Simulation summary

Formula; Symmetry; Case; Theory; Remark; Result; measured
CuAl2; P21/m; -; r2SCAN meta-GGA; -; electron-phonon resistivity at 300 K 5.8 μΩ·cm; CuAl2 (I4/mcm): resistivity = 6.5 μΩ cm (295 K)
ZrNbGaC; P-6m2; -; DFT-LDA; -; E_form -0.73 eV per atom; -
In5GaAs2Sb4; C2; -; HISS; -; theoretical minimum direct band gap 0.505 eV; -
NaCl-type LaO; -; (001) in-plane biaxial strain of -1.5%; CHGNet 0.3.0 (machine-learned potential); -; V/N 17.1 Å³ per atom; -
CdZnSe2; R3m; -; Stillinger-Weber (force field); -; V/N 25.1 Å³ per atom; -
B6P2AsSb3; P3m1; (10-10) in-plane biaxial strain of -0.8%; DFT-LDA; -; "strain energy per atom 1.968 meV per atom; ⟨σ∥⟩ (tension positive) -2.663 GPa"; -
VRuBi; F-43m; -; PET-MAD-S 1.6 (machine-learned potential); -; "polycrystalline shear modulus in the Voigt-Reuss-Hill approximation 18.86 GPa; VRH Young's modulus 54.46 GPa; C11 239.4 GPa; C12 121.0 GPa; C44 6.52 GPa; polycrystalline Poisson's ratio ν (Hill average) 0.443"; -
HgGa2SeTe3; P1; -; PET-OMat-S (machine-learned potential); -; lowest zone-center optical phonon frequency (negative if imaginary) 39.44 1/cm; -
LiZrIrSn; F-43m; -; PET-MAD-S 1.6 (machine-learned potential); without LO-TO splitting; highest-frequency Γ mode without LO–TO splitting 349 1/cm; -
NiCuSb2; P-3m1; (11-20) in-plane biaxial strain of -1%; HSE06 hybrid DFT; -; V/N 18.1 Å³ per atom; unstrained NiCuSb2 (P-3m1): volume = 18.26 Å³/atom (diffraction)
BaY2O4; Fd-3m; -; r2SCAN meta-GGA; -; static relative permittivity 14.8; -
V; Im-3m; +1.5% uniaxial strain along [111], other dimensions held; BLYP; -; "resistivity–mean free path product in the basal plane 3.577 10⁻¹⁶ Ω m²; c-axis resistivity scaling figure of merit (ρ0λ) 3.503 10⁻¹⁶ Ω m²; strain energy per atom 1.950 meV per atom; σ (uniaxial, tension positive) 2.220 GPa"; -
rock-salt HfN; Fm-3m; +3.6% shear strain between [001] and [110]; vdW-DF3-opt2; -; lowest zone-center optical phonon frequency (negative if imaginary) 492.2 1/cm; -
half-Heusler YPdSb; -; -; HSE06 hybrid DFT; -; theoretical band gap 0.45 eV; -
CdY2Ag; P4/mmm; -; r2SCAN meta-GGA; -; lowest zone-center optical phonon frequency (negative if imaginary) 77.82 1/cm; -
Cr6AlGaN2; Fm-3m; -; DFT (PBEsol); -; "polycrystalline Poisson's ratio ν (Hill average) 0.290; polycrystalline longitudinal sound velocity 7.986 km/s; aggregate shear-wave velocity VS 4.343 km/s; Debye temperature ΘD from the average sound velocity 652.8 K"; -
InGa3P3Sb; P3m1; +1.6% biaxial strain in the (11-20) plane; DFT (PBEsol); without LO-TO splitting; highest-frequency Γ mode without LO–TO splitting 348 1/cm; -
orthorhombic BaTiO3; -; [010]–[001] shear strain: +4.5%; r2SCAN meta-GGA; doubtful: two programs disagree under PBEsol; maximum first-shell Ba–neighbour separation r_max 2.965 angstrom; -
tetradymite-type Bi2Se2Te; -; -; HSE06+D3(BJ); without LO-TO splitting; highest-frequency Γ mode without LO–TO splitting 181 1/cm; highest zone-centre phonon = 159 cm⁻¹ (rhombohedral tetradymite-type, 300 K, polarised micro-Raman)
Cu2SnGeTe4; Fmm2; lattice parameters set to Na2SnGeTe4 values; HSE06 hybrid DFT; doubtful; theoretical minimum direct band gap 0.492 eV; -
HfTiSi; I4/mmm; -; PBEsol+DMFT; -; "largest persistent d-electron local moment in the paramagnet 0.274 μ_B; maximum equal-time d-shell moment 1.655 μ_B; m*/m_band 1.232"; -
Ti8Fe2ZnCd; I4/mmm; under uniaxial strain of -0.75% in the [001] direction; HISS; -; theoretical band gap 0.00 eV; -
Ba2GeSe4; P21/m; -; PET-OMAD-S (machine-learned potential); -; V/N 30.1 Å³ per atom; volume = 30.72 Å³/atom (diffraction)
Al8Si; I4/mmm; -; HSE06 hybrid DFT; -; DOS within ~0.2 eV of EF 0.348 states/eV per atom; -
MgPt2Ni; C2/m; -; r2SCAN+rVV10; -; V/N 13.9 Å³ per atom; -
SiTe2; I-42d; -; B3LYP; -; theoretical band gap 2.15 eV; -
Hf3VC2Si2; P3m1; -; DFT (PBEsol); -; "C13 128.1 GPa; C33 317.8 GPa; C44 154.7 GPa; maximum local spin moment 0.281 μ_B; polycrystalline Poisson's ratio ν (Hill average) 0.239; polycrystalline longitudinal sound velocity 5.818 km/s"; -
PtSi; P4/nmm; -; DFT (PBEsol); -; V/N 14.3 Å³ per atom; PtSi (Pnma): volume = 14.79 Å³/atom (diffraction)
TlAs; P4/nmm; -; r2SCAN+rVV10; -; average vF 5.694 10⁵ m/s; -
Ga4PNSb2; Amm2; -; DFT (PBEsol); -; V/N 21.4 Å³ per atom; -
SrLaNi2Sb2; P-3m1; -; r2SCAN meta-GGA; -; V/N 24.6 Å³ per atom; -
SnSeTe; C2/m; -; BEEF-vdW; doubtful: it relaxed to a cell whose proportions differ from the given one's by over 8%; V/N 32.5 Å³ per atom; -